compound  symmetry  case  functional  remark  result  observed
rhombohedral Sc$_2$AlGaN$_4$  No. 160  -  PBEsol  -  wavenumber of the lowest-lying optical phonon at the Brillouin zone centre (negative if imaginary) 116.3 1/cm; relative permittivity ε$_r$ (electronic contribution, averaged over directions) 9.054; directionally averaged long-wavelength refractive index 3.009  -
rock-salt SrS  Fm-3m  -0.8% uniaxial strain along [111]  HSE06  -  calculated smallest valence-to-conduction band gap at the same k-point 3.967 eV  unstrained SrS (NaCl type, Fm-3m): smallest direct gap 4.83 eV (single crystal, 2 K, direct gap at X point)
Ca2MgN2  C2/m  +0.5% biaxial strain in the (001) plane  r2SCAN+D3(BJ)-ATM  -  V/N 17 Å³ per atom  -
γ-GaSe  No. 160  -0.8% uniaxial strain parallel to [11$\bar{2}$0]  r2SCAN+D3(BJ)  -  V/N 24 Å³ per atom  unstrained GaSe (P63/mmc): volume 24.24 Å³/atom (diffraction)
hexagonal WTi$_2$C$_2$Si  No. 194  -  r2SCAN  -  formation energy per atom -0.6 eV/atom  -
orthorhombic PbSnTe$_2$  No. 59  -  HSE06  -  calculated E$_{gap}$ 0.7 eV  -
antiperovskite Sr$_3$SnO  No. 221  -  HSE06  -  formation energy per atom -1.6 eV/atom  -
Ga4PAs2Sb  I-4  -1% uniaxial strain along [110]  PBEsol  without LO-TO splitting  highest Γ-point phonon frequency 337 1/cm  -
monoclinic BaCuSi$_2$P$_3$  No. 11  -  PBEsol  -  V/N 21 Å³ per atom  -
monoclinic Ca$_2$FeCo$_3$Si$_2$P$_2$  No. 5  (001) plane strained biaxially by -2.4%  r2SCAN  -  lattice constant a 5.266 Å; unit-cell parameter b 9.562 Å; c 5.454 Å; volumetric mass density 5.212 g cm⁻³; mean NN distance 2.337 Å; minimum first-shell distance around Fe 2.175 Å  -
rhombohedral ordered Al$_{0.5}$Ga$_{0.5}$N  No. 160  -  PBEsol  -  V/N 11 Å³ per atom  -
rhombohedral TiAu$_3$  No. 166  -  r2SCAN+D3(BJ)  -  V/N 17 Å³ per atom  -
monoclinic HgMg$_3$Te$_3$Se  No. 6  -  r2SCAN  doubtful  relative permittivity ε$_r$ (electronic contribution, averaged over directions) 6.213; directionally averaged long-wavelength refractive index 2.493  -
SnGe4S2Te3  Cm  -  PBEsol  -  orientationally averaged effective hole mass (harmonic average) 0.095 m_e  -
hexagonal Mg$_3$BN$_3$  No. 194  +1.5% uniaxial strain parallel to [1$\bar{1}$00]  PBEsol  doubtful  static ε$_r$ 9  -
Al3BP3Sb  Amm2  -  PET-OMat-S (machine-learned potential)  without LO-TO splitting  highest Γ-point phonon frequency 592 1/cm  -
Li2Ta2SeS3  P3m1  +0.75% uniaxial strain along [1-100]  r2SCAN  -  ΔE vs. the undeformed cell 0.532 meV atom⁻¹; uniaxial normal stress (compression negative) 1.384 GPa  -
Ta2VMnCo2  C2/m  -  TASK  doubtful  electronic density of states near the Fermi level (within about 0.2 eV) 0.951 states/eV per atom; spin polarization ratio near the Fermi energy -19.41 %; maximum atom-resolved spin moment 2.952 μ_B  -
ZrCoZnIn  F-43m  -  r2SCAN  -  formation energy per atom -0.2 eV/atom  -
Y6Al2N  Fm-3m  -  PET-OMAD-S (machine-learned potential)  without LO-TO splitting  highest Γ-point phonon frequency 403 1/cm  -
tetragonal SrTiPt$_2$Ga  No. 119  (001) plane strained biaxially by -0.5%  LAK  -  electronic density of states near the Fermi level (within about 0.2 eV) 0.900 states/eV per atom; ΔE vs. the undeformed cell 0.482 meV atom⁻¹; mean biaxial stress (tension positive) -0.730 GPa  -
monoclinic Na$_3$LiSr$_2$O$_4$  No. 8  (100) plane strained biaxially by -2%  PBEsol  -  wavenumber of the lowest-lying optical phonon at the Brillouin zone centre (negative if imaginary) 96.69 1/cm; relative permittivity ε$_r$ (electronic contribution, averaged over directions) 3.427; directionally averaged long-wavelength refractive index 1.851  -
Ti3In  P4/mmm  -  HSE06  -  electronic density of states near the Fermi level (within about 0.2 eV) 0.688 states/eV per atom; avg. Fermi velocity v$_F$ 3.919 10⁵ m/s  -
α-Ti  No. 194  +1% uniaxial strain parallel to [11$\bar{2}$0]  r2SCAN  -  c 4.624 Å; volumetric mass density 4.576 g cm⁻³; mean NN distance 2.867 Å; minimum first-shell distance around Ti 2.867 Å; maximum distance from Ti to its first-shell neighbors 2.965 Å; mean transverse normal strain -0.289 %  unstrained Ti (hcp, P63/mmc): a = 2.95, c = 4.71 Å, density 4.506 g/cm³ (298 K)